Simulation summary

Q: What does B3LYP give for HfZrSi2O8 (I-4m2)?
A: The calculated band gap E_g is 6.95 eV.

Q: What does optB88-vdW give for the CoPd(110) surface (Pmmm) (d_slab = 8.5 Å)?
A: The calculated band gap E_g is 0.00 eV.
In the lab, bulk Pd0.5Co0.5 (alloy) shows a band gap of 0 eV (metallic, no gap).

Task: estimate the DFT-PBEsol result for the (110) surface of NbRh (P4/mmm) (4.0 Å film).
Answer: calculated band gap E_g 0.00 eV
In experiments on bulk NbRh (L1_0, P4/mmm), the band gap is 0 eV (a metal, no gap).

Task: estimate the DFT-PBE result for YGa2 (P6/mmm).
Answer: calculated band gap E_g 0.00 eV
Measurements on YGa2 (P6/mmm) find a band gap of 0 eV (C32, a metal, no gap).

Task: estimate the DFT (r2SCAN) result for the ordered Mg0.5Hg0.5Se(11-20) surface (R3m) (d_slab = 4.3 Å).
Answer: calculated band gap E_g 2.32 eV

Q: What does vdW-DF-cx give for Pt3Se4Te2 (P3m1)?
A: The calculated band gap E_g is 0.00 eV.

Task: estimate the DFT (r2SCAN) result for MgC2 (I4/mmm).
Answer: calculated band gap E_g 1.96 eV

Q: What does HSE06@PBE give for the (11-20) surface of MgZnSe2 (R3m) (16.6 Å film)?
A: The calculated band gap E_g is 2.83 eV.

Q: What does hybrid DFT (HSE06) give for a two-dimensional crystal of indium(II) telluride (InTe) (R3m) (1-layer slab)?
A: The calculated band gap E_g is 2.35 eV.
Experiment gives InTe (P63/mmc) a band gap of 1.8 eV (film, 2 layers, scanning tunnelling spectroscopy).

Task: estimate the HSE06@PBE result for the (110) surface plane of aluminium antimonide (AlSb) (d_slab = 19.8 Å).
Answer: calculated band gap E_g 1.26 eV
Measurements on bulk AlSb (F-43m) find a band gap of 1.63 eV (300 K).

Q: What does DFT (r2SCAN) give for In3GaAlP5 (R3m)?
A: The calculated band gap E_g is 1.20 eV.

Task: estimate the DFT-PBE result for Hf2GeN4 (Imma).
Answer: calculated band gap E_g 0.90 eV

Q: What does HSEsol give for a (101)-oriented slab of RbInTe2 (~8 Å thick)?
A: The calculated band gap E_g is 2.08 eV.

Task: estimate the LDA+SOC result for CsRbPdCl6 (F-43m).
Answer: calculated band gap E_g 1.19 eV

Q: What does DFT (r2SCAN) give for LuOs2Si2 (I4/mmm)?
A: The calculated band gap E_g is 0.00 eV.

Task: estimate the DFT-PBE result for the GeSi5(11-20) surface (P3m1) (H-passivated thin film, t = 3.9 Å).
Answer: calculated band gap E_g 2.18 eV

Task: estimate the DFT-PBE result for the CrB-type niobium monoboride(001) surface (d_slab = 9.5 Å).
Answer: calculated band gap E_g 0.00 eV
Experimentally, bulk NbB (Cmcm) has a band gap of 0 eV (a metal, no gap).

Q: What does PW91 give for vanadium(II) selenide (VSe) (P6_3/mmc) (remark: not the ground state)?
A: The calculated band gap E_g is 0.00 eV.

Q: What does DFT (LDA) give for Hg3Zn3Se3TeS2 (P31m)?
A: The calculated band gap E_g is 0.00 eV.

Q: What does DFT-PBEsol give for the (100) surface of BaSrTiHfO6 (I-4) (11.4 Å film)?
A: The calculated band gap E_g is 2.84 eV.

Q: What does hybrid DFT (HSE06) give for 1T-hafnium(IV) sulfide (P-3m1)?
A: The calculated band gap E_g is 1.61 eV.
Measurements on it find a band gap of 1.99 eV (1T, CdI2-type, 300 K, optical absorption).

Task: estimate the GW (G0W0 from PBE) result for ferroelectric LiTaO3 (R3c).
Answer: calculated band gap E_g 5.21 eV
In experiments on LiTaO3 (R3c), the optical gap is 4.64 eV (single crystal, optical absorption).

Q: What does hybrid DFT (HSE06) give for the Sn2GeSTe2(11-20) surface (P3m1) (d_slab = 8.4 Å)?
A: The calculated band gap E_g is 1.00 eV.

Q: What does DFT-PBE give for MnVFe2Co2Si2 (P-4m2)?
A: The calculated band gap E_g is 0.00 eV.